{"formula": "rhombohedral Nb2Ru3Ge2(10-11) surface", "sg": "R3m", "case": "top layer Ge, then Ru, Nb, Ru, Ge and Ru, from the bulk band edges", "xc": "r2SCAN", "E_vac − E_CBM [eV]": 4.20}
{"formula": "rhombohedral AgCoS2(10-14) surface", "sg": "R-3m", "case": "top layer S, then AgCo, from the bulk band edges", "xc": "r2SCAN", "E_vac − E_CBM [eV]": 4.54}
{"formula": "orthorhombic barium disilicide(100) surface", "case": "top layer Ba, then Si, from the bulk band edges", "xc": "HSE06", "E_vac − E_CBM [eV]": 1.76, "experiment": "BaSi2 (Pnma): electron affinity = 3.2 eV (film)"}
{"formula": "monoclinic silica(001) surface", "sg": "C2/m", "case": "top layer a half-occupied layer of O, then 2 Si, from the bulk band edges", "xc": "HSE06", "E_vac − E_CBM [eV]": 3.26, "experiment": "SiO2 (amorphous): electron affinity = 0.9 eV (300 K, approximate)"}
{"formula": "Mg2Cd3TeS4", "sg": "I-4m2", "case": "(1110) surface, ending in CdS over Mg, from the bulk band edges", "xc": "HSE06", "E_vac − E_CBM [eV]": 3.95}
{"formula": "triclinic In2O(PO4)", "sg": "P-1", "case": "(01-1) face, top layer O, then O and In, from the bulk band edges", "xc": "r2SCAN", "E_vac − E_CBM [eV]": 4.68}
{"formula": "tetragonal AgGaGeO4(112) surface", "sg": "I-4", "case": "top layer a half-occupied layer of O, then 2 O and AgGaGe, from the bulk band edges", "xc": "HSE06", "E_vac − E_CBM [eV]": 5.36}
{"formula": "Be(H2PO2)2", "sg": "P41212", "case": "(104) surface, ending in H over H4O, from the bulk band edges", "xc": "HSE06", "E_vac − E_CBM [eV]": 0.37}
{"formula": "orthorhombic ordered Sr0.75Ca0.25O(221) surface", "sg": "Cmmm", "case": "top layer SrCaO2, then Sr2O2, from the bulk band edges", "xc": "r2SCAN", "E_vac − E_CBM [eV]": 0.28}
{"formula": "Ba3Al3P5", "sg": "R-3c", "case": "(10-11) surface, ending in Al over Al and P, from the bulk band edges", "xc": "r2SCAN+rVV10", "E_vac − E_CBM [eV]": 3.07}
{"formula": "monoclinic La2MnVO6(001) surface", "sg": "P21/c", "case": "top layer La2O2, then 2 O, from the bulk band edges", "xc": "r2SCAN+U", "E_vac − E_CBM [eV]": 1.65}
{"formula": "monoclinic Cu2ZnSiTe3S(11-1) surface", "sg": "Cm", "case": "top layer Cu, then Te, from the bulk band edges", "xc": "HSE06", "E_vac − E_CBM [eV]": 4.46}
{"formula": "orthorhombic Mn2SnS4(010) surface", "sg": "Cmmm", "case": "top layer SnS2, then Mn2S2, from the bulk band edges", "xc": "HSE06", "E_vac − E_CBM [eV]": 4.65}
{"formula": "rhombohedral Bi6WO12(11-20) surface", "sg": "R-3", "case": "top layer Bi, then O and BiO, from the bulk band edges", "xc": "HSE06", "E_vac − E_CBM [eV]": 1.78}
{"formula": "tetragonal Cu6TaNbS8(100) surface", "sg": "P-4m2", "case": "top layer a half-occupied layer of Cu2S2, then CuNbS2, Cu2S2 and CuTaS2, from the bulk band edges", "xc": "HSE06", "E_vac − E_CBM [eV]": 2.87}
{"formula": "tetragonal AgCd2AlS4(101) surface", "sg": "I-42m", "case": "top layer a half-occupied layer of Ag, then S, from the bulk band edges", "xc": "r2SCAN", "E_vac − E_CBM [eV]": 4.38}
{"formula": "monoclinic SrCu(OH)4·H2O(100) surface", "sg": "P2/c", "case": "top layer H, then O and H, from the bulk band edges", "xc": "HSE06", "E_vac − E_CBM [eV]": 0.97}
{"formula": "Sr3NF3", "sg": "Pm-3m", "case": "(210) surface, ending in F (out of SrF2) over SrF (out of Sr2NF) and SrF2, from the bulk band edges", "xc": "r2SCAN", "E_vac − E_CBM [eV]": 1.52}
{"formula": "ZrPtSn", "sg": "F-43m", "case": "(100) surface, ending in Pt over ZrSn, from the bulk band edges", "xc": "r2SCAN", "E_vac − E_CBM [eV]": 3.88}
{"formula": "Ba3Cr2MoO9", "sg": "P63/mmc", "case": "(11-20) surface, ending in 2 O over O, from the bulk band edges", "xc": "HSE06", "E_vac − E_CBM [eV]": 3.60}
{"formula": "trigonal InGeSe3(10-12) surface", "sg": "P-31m", "case": "top layer Se, then Se, InGe, Se and Se, from the bulk band edges", "xc": "HSE06", "E_vac − E_CBM [eV]": 4.81}
{"formula": "monoclinic Ag2VO(P2O7)", "sg": "P21/c", "case": "(011) face, top layer Ag (out of Ag2O), then a half-occupied layer of O, a half-occupied layer of O, AgO (out of Ag2O) and O, from the bulk band edges", "xc": "r2SCAN+U", "E_vac − E_CBM [eV]": 4.07}
{"formula": "rhombohedral yttrium iodide(10-11) surface", "sg": "R-3", "case": "top layer I, then I and Y, from the bulk band edges", "xc": "r2SCAN+rVV10", "E_vac − E_CBM [eV]": 4.04}
{"formula": "monoclinic Sc2Si9B36C(110) surface", "sg": "Cm", "case": "top layer B, then Sc, from the bulk band edges", "xc": "HSE06", "E_vac − E_CBM [eV]": 3.74}
{"formula": "monoclinic Sr3CoRuO6(110) surface", "sg": "C2/c", "case": "top layer Sr, then O and O, from the bulk band edges", "xc": "r2SCAN+U", "E_vac − E_CBM [eV]": 2.05}
{"formula": "orthorhombic CsDyZnSe3(010) surface", "sg": "Cmcm", "case": "top layer Cs, then 2 Se, from the bulk band edges", "xc": "HSE06", "remark": "4f levels left out", "E_vac − E_CBM [eV]": 0.36}
{"formula": "monoclinic Ca2NbN3(11-1) surface", "sg": "C2/c", "case": "top layer a half-occupied layer of Ca2N2, then CaNb, from the bulk band edges", "xc": "HSE06", "E_vac − E_CBM [eV]": 1.37}
{"formula": "tetragonal lanthanum oxytelluride(101) surface", "sg": "I4/mmm", "case": "top layer a half-occupied layer of Te, then O, from the bulk band edges", "xc": "HSE06", "E_vac − E_CBM [eV]": 2.59}
{"formula": "monoclinic MgGa2F6(11-1) surface", "sg": "C2/c", "case": "top layer F (out of MgF), then Mg (out of MgF) and 3 F, from the bulk band edges", "xc": "HSE06", "E_vac − E_CBM [eV]": 3.28}
{"formula": "monoclinic Ag2Al2TeS3(20-1) surface", "sg": "C2", "case": "top layer S, then Al, from the bulk band edges", "xc": "r2SCAN", "E_vac − E_CBM [eV]": 4.06}
{"formula": "orthorhombic bismuth thiophosphate(101) surface", "sg": "Ibca", "case": "top layer BiS4, then S, from the bulk band edges", "xc": "r2SCAN+rVV10", "E_vac − E_CBM [eV]": 4.37}
{"formula": "tetragonal Mg7NiO8(001) surface", "sg": "P4/mmm", "case": "top layer Mg2O2, then MgNiO2, from the bulk band edges", "xc": "HSE06", "E_vac − E_CBM [eV]": 0.36}